Calculated properties

GaInNAs (P3m1, trigonal) / DFT-PBE / unit cell dimension a: 3.703 Å / lattice parameter c: 6.638 Å / ρ: 5.761 g/cc / nearest-neighbor distance averaged over all atoms: 2.279 Å / shortest nearest-neighbor distance: 2.188 Å
NiPdCo (P3m1, trigonal), (11-20)-oriented surface, 7.8 Å thick / DFT-PBEsol / mean density of states in a window of roughly ±0.2 eV centred on EF: 1.198 states/eV per atom / spin polarization near EF: -72.30 % / maximum local spin moment: 1.999 μ_B
Ge5SiC2 (P3m1), neutral Ge vacancy (next to 3 Ge and 1 Si), 32-atom cell, from the pure elements / DFT-r2SCAN (remark: doubtful: it includes the strain energy of another functional's geometry) / E_form: 0.2 eV
NiClI (R3m) / MACE-MPA-0+D3(BJ) (machine-learned potential) / average volume per atom: 24 Å3/atom
Ge6Si (Cm, monoclinic), B_Si (site 2 of 2), 1 in every 6 substituted / GFN1-xTB (tight binding) / theoretical E_LUMO − E_HOMO: 0.000 eV
rock-salt ScSb (Fm-3m), (001) surface, 17.7 Å film / DFT-PBE / mean density of states in a window of roughly ±0.2 eV centred on EF: 0.157 states/eV per atom
SnGe2SiO8 (Imm2, orthorhombic), V_O^{×} (site 3 of 4), 36 atoms per supercell / DFT-r2SCAN / avg. 1NN radial relaxation around the defect (+ outward, − inward): -0.082 Å / maximum host-atom displacement: 0.341 Å
NiAg2Al3 (P4/mmm), neutral Ag-on-Ni antisite, 24-atom cell / WC / mean density of states in a window of roughly ±0.4 eV centred on EF: 0.301 states/eV per atom
Sn4SiGe3 (Pm) / DFT (LDA) / mean density of states in a window of roughly ±0.4 eV centred on EF: 0.056 states/eV per atom
Nb2O5 (Pmmn, orthorhombic), (010)-oriented surface, 19.3 Å thick / PET-MAD-S 1.6 (machine-learned potential) / specific surface energy: 0.8 J/m²
AlGaMnSe4 (R3m, rhombohedral), freestanding sheet, layer number N = 1 / PBE+D3(BJ) / E_f: -0.5 eV atom⁻¹
thortveitite (Sc2Si2O7) (C2/m) / rigid-ion Morse (force field) / average volume per atom: 12 Å3/atom; vs expt.: volume = 11.47 Å³/atom (diffraction)
SnGeSeO3, sheet / DFT-PBEsol / nearest-neighbor distance averaged over all atoms: 2.069 Å / z_max − z_min of the atomic positions: 3.589 Å / unit cell dimension a: 6.256 Å / b-axis length: 11.00 Å / mean O–neighbor distance (3 nearest neighbors): 2.047 Å / mean Se–neighbor distance (3 nearest neighbors): 2.556 Å
FeCo (Cmmm, orthorhombic), (010)-oriented surface, 15.9 Å thick / DFT-PBEsol / work function φ: 5.1 eV
SnS (Pnma, orthorhombic) / PET-MAD-S 1.6 (machine-learned potential) / average volume per atom: 25 Å3/atom; vs expt.: volume = 24.31 Å³/atom (diffraction)
SnSi4Ge5 (Cm, monoclinic), V_Ge^{×} (site 3 of 5), 30 atoms per supercell / DFT-PBEsol / avg. 1NN radial relaxation around the defect (+ outward, − inward): -0.527 Å / maximum host-atom displacement: 2.135 Å
Re2YSiC (Cmcm, orthorhombic) / PW91 / E_f: -0.5 eV atom⁻¹
HfZrC2 (R-3m, rhombohedral), (10-10)-oriented surface, 3.8 Å thick / DFT-r2SCAN / E_vac − E_CBM: 3.1 eV
Al2ScYO6 (R32, rhombohedral) / AM05 / E_f: -3.4 eV atom⁻¹
Zn2SiGeP4 (I-4, tetragonal) / DFT (LDA) / longitudinal wave velocity of the polycrystalline aggregate: 6.559 km s⁻¹ / polycrystalline transverse sound velocity: 3.813 km s⁻¹ / Debye temperature ΘD from the average sound velocity: 474.2 K
Ta2AsP (Imm2, orthorhombic), (010)-oriented surface, 5.0 Å thick / optB88-vdW / work function φ: 4.7 eV
zinc-blende AlAs (F-43m), (110) surface, 12.0 Å film / DFT-r2SCAN / VBM depth below vacuum: 5.6 eV; vs expt.: AlAs (F-43m): ionisation energy = 6 eV
diamond cubic Si / DFT-PBEsol / average volume per atom: 20 Å3/atom; vs expt.: volume = 20.02 Å³/atom (diffraction)
BaPbGe2O6 (P4/mmm), Al substituting for Ge, 12.5% Al / DFT-PBEsol / mean density of states in a window of roughly ±0.4 eV centred on EF: 0.156 states/eV per atom
Zn2PI, sheet / HSEsol (remark: doubtful) / E_vac − E_CBM: 3.0 eV
AlGaSb2 (R3m, rhombohedral), (11-20)-oriented surface, 8.8 Å thick / SevenNet-l3i5 (machine-learned potential) / specific surface energy: 0.4 J/m²
C15 CaAl2 (Fd-3m), neutral O interstitial, 24-atom cell, Al-rich / DFT-r2SCAN (remark: doubtful: it includes the strain energy of another functional's geometry) / E_form: -4.0 eV
Ti2NbAl9 (C2/m) / vdW-DF-cx / mean density of states in a window of roughly ±0.4 eV centred on EF: 0.350 states/eV per atom
Ca2Br3Cl (Pm, monoclinic) / DFT-PBEsol / E_f: -2.2 eV atom⁻¹
SnGeSe3S (P1) / PET-OMat-S (machine-learned potential) / average volume per atom: 31 Å3/atom
Cd3GeS4 (R3m), Ga substituting for Ge, 1 in 4 / DFT-PBE / mean density of states in a window of roughly ±0.4 eV centred on EF: 0.099 states/eV per atom
cubic AgCs2SbCl6 / DFT-r2SCAN (remark: doubtful: it includes the strain energy of another functional's geometry) / E_f: -1.5 eV atom⁻¹